Computed values

Formula & Symmetry & System & Functional & Remark & Highest-frequency Γ mode without LO–TO splitting [1/cm] & experimental value \\
\hline
NaInSe$_{2}$ & No. 164 & - & r2SCAN & without LO-TO splitting & 216 & - \\
ZnAl2Se4 & P-42m & -0.75% uniaxial strain along [110] & PBEsol & without LO-TO splitting & 406 & - \\
BaGeAs$_{2}$O$_{8}$ & No. 12 & - & PBEsol & without LO-TO splitting & 897 & - \\
RaSrSTe & No. 160 & - & PET-MAD-S 1.6 (machine-learned potential) & without LO-TO splitting & 190 & - \\
BaNiF6 & R-3m & -1% uniaxial strain along [1-100] & r2SCAN & without LO-TO splitting & 636 & - \\
Zr$_{3}$MoRu$_{2}$ & No. 123 & - & PET-OMat-S (machine-learned potential) & without LO-TO splitting & 246 & - \\
monoclinic wolframite-type CuWO$_{4}$ & No. 13 & - & PBEsol & not the ground state; without LO-TO splitting & 865 & CuWO4 (P-1): highest zone-centre phonon = 905.9 cm⁻¹ (single crystal, Raman scattering) \\
Cs$_{3}$TlF$_{4}$ & No. 160 & - & HSE06 & without LO-TO splitting & 201 & - \\
phi-AgIn2 & I4/mcm & - & PBEsol & without LO-TO splitting & 173 & - \\
Cd$_{2}$ScGe & No. 123 & - & LDA & without LO-TO splitting & 220 & - \\
CaPd$_{2}$PGe & No. 107 & - & MACE-MPA-0 (machine-learned potential) & without LO-TO splitting & 262 & - \\
AgCuSb & No. 216 & -4.5% biaxial strain in the (001) plane, other dimensions held & PBEsol & without LO-TO splitting & 228 & - \\